Simulation summary

Compound  Symmetry  Case  Theory  Atomic volume [Å³/atom]  expt.
Ge5Si3  P3m1  -  PET-OMAD-S (machine-learned potential)  21.6  -
PbCdTe2  R-3m  (11-20) in-plane biaxial strain of +1%  PET-OMAD-S (machine-learned potential)  30.3  -
PbSnP2  R3m  -  PBE+D3(BJ)  30.5  -
ZnGe2SnO5  P3m1  -  rev-vdW-DF2  14.9  -
GeSn2N4  P21/m  at 5 GPa  PET-OMAD-S (machine-learned potential)  14.4  -
orthorhombic silicon diselenide  -  (001) in-plane biaxial strain of -0.75%  r2SCAN+rVV10  27.5  unstrained SiSe2 (Ibam): volume = 28.28 Å³/atom (diffraction)
K2Sb2Ni2O7  P-3m1  -  PBE+U  18.7  -
Ti3CN2  Immm  (010) in-plane biaxial strain of -2.4%  MACE-MPA-0 (machine-learned potential)  9.3  -